Co4Nb2Ta2Si3Ge [I-42m]; mBJ (remark: doubtful); direction-averaged hole mass mh (harmonic mean) 0.586 m₀
zinc-blende ZnS [F-43m], under +6.75% shear between [110] and [001]; AK13; mean electronic dielectric constant ε∞ 4.823; static refractive index n(0) averaged over directions 2.196 [experimental value: unstrained ZnS (F-43m): electronic permittivity = 5.13, refractive index = 2.26 (infrared ATR material)]
NbInO4 [Cmcm]; PET-OMAD-S (machine-learned potential) (remark: without LO-TO splitting); highest phonon wavenumber at q = 0 (without LO–TO splitting) 884 cm-1 [experimental value: NbInO4 (P2/c): highest zone-centre phonon = 817 cm⁻¹ (powder, Raman spectroscopy)]
SnSi2C3 [Imm2]; r²SCAN; average distance from Sn to its 4 nearest neighbors 2.160 Å
Cd3SeSTe [C222_1]; BEEF-vdW; direction-averaged hole mass mh (harmonic mean) 0.169 m₀; ΔH_mix relative to Cd3Se2Te (I-4m2) and Cd3S2Te (I-4m2) 0.740 meV atom⁻¹
AuBa2O2Cl [R-3m], under biaxial strain of +2% in the (11-20) plane; GGA-PBEsol (remark: without LO-TO splitting); highest phonon wavenumber at q = 0 (without LO–TO splitting) 584 cm-1
SnSc2CaO6 [R3]; r²SCAN; low-frequency dielectric constant 14.6
SrBaKRbI6 [R3]; r²SCAN+D4; mean electronic dielectric constant ε∞ 2.885; static refractive index n(0) averaged over directions 1.698; linear birefringence (e-ray index minus o-ray index) -0.004
ZnPt3Ca2 [R-3m]; r²SCAN; density ρ 11.02 g/cc; mean distance to the closest neighbouring atom 2.751 Å; a 5.557 Å; cell parameter along the c axis 12.36 Å; mean Zn-site bond distance (CN = 6) 2.611 Å
KBr2 [C2/m], under biaxial strain of +1.5% in the (100) plane; AM05; E(ε) − E(0) 0.707 meV atom⁻¹; average in-plane stress (σxx + σyy)/2 (tensile > 0) 0.168 GPa
AlTe [Fm-3m]; r²SCAN (remark: without LO-TO splitting); highest phonon wavenumber at q = 0 (without LO–TO splitting) 123 cm-1
Be2Si2P3Sb [C2]; SCAN+rVV10; direction-averaged hole mass mh (harmonic mean) 0.296 m₀
Mg3HgS4 [P-43m], -2.25% uniaxial strain along [001]; DFT-LDA; E(ε) − E(0) 0.984 meV atom⁻¹; uniaxial stress (tension positive) -0.560 GPa
rock-salt ZnO [Fm-3m], -1.5% uniaxial deformation along [111]; GGA-PBEsol (remark: without LO-TO splitting); highest phonon wavenumber at q = 0 (without LO–TO splitting) 243 cm-1 [experimental value: ZnO (P63mc): highest zone-centre phonon = 552 cm⁻¹ (the silent B1 mode, at 10 K, by inelastic neutron scattering, on a single crystal)]
L12 Ni3Ge [Pm-3m], +0.8% uniaxial deformation along [111]; WC; mean density of states in a window of roughly ±0.2 eV centred on EF 0.596 states/eV per atom; mean Fermi velocity ⟨vF⟩ 1.439 10⁵ m/s
FeCo2NiN [P4/mmm], on the lattice of FeCo2PdN; rVV10; computed band-gap energy 0.00 eV
CoAsTe [Pmn2_1]; SevenNet-0 (machine-learned potential); lowest zone-centre optic mode frequency (negative when imaginary) 66.54 cm-1
Sr2MgPbS4 [P2/m]; DD-r²SCANH; computed min. direct gap 3.562 eV
AgAlBaGe2 [I-4m2], at the lattice parameters of BaMgAgGe2; HSE; computed band-gap energy 0.00 eV
mohite (SnCu2S3), at p = 3 GPa; HSE; average volume per atom 19.5 Å³ per atom [experimental value: SnCu2S3 (Cc) at ambient pressure: volume = 20.06 Å³/atom (293 K, diffraction)]
GaLiSbH [P3m1]; r²SCAN; average volume per atom 19.6 Å³ per atom
MnO [Cmc2_1]; r²SCAN0; net magnetic moment μ 0.00 μB per atom
SnCu3Te4 [I-42m]; HSE; mean density of states in a window of roughly ±0.2 eV centred on EF 0.365 states/eV per atom
zinc-blende CoN, -3% uniaxial deformation along [110]; GGA-PBEsol; average volume per atom 9.2 Å³ per atom